r2SCAN+rVV10 predicts that α-Bi4P6Se18 has a cell volume per atom of 26.9 Å^3/atom. In experiments on Bi4P6Se18 (P-1), the volume is 26.32 Å³/atom (293 K, diffraction). r²SCAN gives Sn3InNb10Ta2 in Pmmm a theoretical E_g^SOC of 0.00 eV.